crystal	symmetry	case	functional	remark	result	observed
Y2ScAsN4	#25	under 8 GPa pressure	PET-MAD-S 1.6 (machine-learned potential)	-	volume per atom 13 Å3/atom	-
Sn3SiC2	#156	under 4 GPa pressure	rVV10	-	electronic density of states near the Fermi level (within about 0.2 eV) 0.290 states/eV per atom	-
CoO	#160	(0001) biaxial strain, ε = -3%	DFT (PBEsol)	-	unit-cell edge length a 3.045 Å; unit cell dimension c 7.693 Å; theoretical density 6.043 g/cm^3; mean nearest-neighbour distance 1.857 Å; lattice strain perpendicular to the (0001) planes 3.474 %	unstrained CoO (phase not stated): density = 6.45 g/cm³ (cubic)
AuAg3	#65	-	PET-OMat-S (machine-learned potential)	without LO-TO splitting	ω_max(Γ) 158 1/cm	-
ZrSe2	-	two-dimensional (2D) nanosheet	DFT (LDA)	-	calculated electronic band gap 0.3 eV	-
Sr2RuSnO6	#87	-	DFT (PBE)	not the ground state	unit-cell edge length a 5.676 Å; unit cell dimension c 8.195 Å; theoretical density 6.177 g/cm^3; mean nearest-neighbour distance 2.132 Å; distance from oxygen to the closest atom in its first coordination shell 1.985 Å; longest O–neighbour distance in the first coordination sphere 2.113 Å	-
FeTe	Fm-3m	-	rSCAN	not the ground state; doubtful: it includes the strain energy of another functional's geometry	ΔE relative to P63/mmc 244.5 meV per atom	-
In4GaAlP6	#8	-	PET-OMAD-S (machine-learned potential)	-	bulk modulus K 70 GPa	-
Sn2GeSiO8	#82	-	DFT (PBEsol)	-	E_f -1.9 eV per atom	-
Na2NiO2	#71	-	DFT (r2SCAN)	-	volume per atom 12 Å3/atom	Na2NiO2 (Cmc21): volume = 11.84 Å³/atom (diffraction)
Zn2STe	#160	(0001) biaxial strain, ε = +1.6%	DFT (PBEsol)	-	average electron effective mass 0.11 m₀	-
RbKAl2H8	#65	-	DFT (PBEsol)	-	E_f -0.2 eV per atom	-
GeScSbSe4	#160	-	PBE+D3(BJ)	-	E_f -0.5 eV per atom	-
Ge2N2O	#44	+1.5% [010] uniaxial strain	PET-MAD-S 1.6 (machine-learned potential)	-	E_strain 1.582 meV per atom; tension-positive uniaxial stress 2.456 GPa	-
L12 PdCu3	Pm-3m	started as P4/mmm (form 2)	MEAM (force field)	-	energy relative to the P4/mmm (form 1) phase 3.33 meV per atom	-
Mg5S4Se	#160	-	DFT (PBE)	-	hole eff. mass (directional harmonic avg.) 0.715 m₀	-
HfZrSn2O8	#47	-	PET-OMat-S (machine-learned potential)	-	lowest zone-center optical phonon frequency (negative if imaginary) 17.62 1/cm	-
Sc3InN4	#166	-	rVV10	doubtful: it includes the strain energy of another functional's geometry	E_f -1.4 eV per atom	-
thortveitite-type In2Ge2O7	-	(010) biaxial strain, ε = +3.6%	HSE06@PBE	-	calculated lowest direct bandgap 3.184 eV	unstrained In2Ge2O7 (C2/m): band gap = 4.43 eV
CrFeAs2	#164	-	DFT (PBEsol)	-	magnetic moment per atom 0.6 Bohr magnetons per atom	-
NiBi2PbO6	#146	-	PBE+U	-	hole eff. mass (directional harmonic avg.) 2.289 m₀; maximum atom-resolved spin moment 1.751 μ_B	-
rutile SnO2	P42/mnm	-1.5% uniaxial strain along [100]	SevenNet-l3i5 (machine-learned potential)	without LO-TO splitting	ω_max(Γ) 728 1/cm	unstrained SnO2 (rutile, P42/mnm): highest zone-centre phonon = 782 cm⁻¹ (single crystal, B2g)
ReCoP	#62	-	DFT (PBEsol)	-	electronic density of states near the Fermi level (within about 0.4 eV) 0.814 states/eV per atom	-
InGa2P3	#119	-	DFT (PBEsol)	-	E_f -0.3 eV per atom	-
glaserite-type K3NaSe2O8	#164	-3% [1-100] uniaxial strain	DFT (r2SCAN)	-	lowest zone-center optical phonon frequency (negative if imaginary) 39.22 1/cm; mean high-frequency relative permittivity 2.449; direction-averaged n(0) 1.565	-
SrMnPt	#74	-	DFT (PBEsol)	not the ground state	theoretical density 9.522 g/cm^3; mean nearest-neighbour distance 2.873 Å; unit-cell edge length a 5.435 Å; b 5.693 Å; unit cell dimension c 7.613 Å; average distance from the Mn site to its 6 nearest neighbors 2.731 Å	-
LiC	Immm	-2.25% biaxial strain in the (100) plane	DFT (PBEsol)	-	calculated electronic band gap 3.2 eV	-
Ag2Cu3	#166	sheared by +3.38% between the [1-100] and [0001] axes	AM05	-	electronic density of states near the Fermi level (within about 0.2 eV) 0.289 states/eV per atom	-
La2ScTiO6	I4/m	-	DFT (PBE)	-	magnetic moment per atom 0.1 Bohr magnetons per atom	-
Bi2WO6	Aea2	-	DFT (PBE)	doubtful: it includes the strain energy of another functional's geometry	E_f -1.7 eV per atom	Bi2WO6 (Pca21): formation enthalpy = -1441 kJ/mol, or -1.659 eV/atom (oxide-melt solution calorimetry)
Ni9GaAl2	P4/mmm	+1% uniaxial strain along [100]	DFT (LDA)	-	unit cell dimension c 10.42 Å; theoretical density 8.495 g/cm^3; mean nearest-neighbour distance 2.455 Å; distance from gallium to the closest atom in its first coordination shell 2.458 Å; longest Ga–neighbour distance in the first coordination sphere 2.476 Å; average transverse strain -0.390 %	-
HfSnS4	#164	+1.6% uniaxial deformation along [11-20], cell otherwise fixed	r²SCAN+D3(BJ)	-	calculated electronic band gap 1.4 eV	-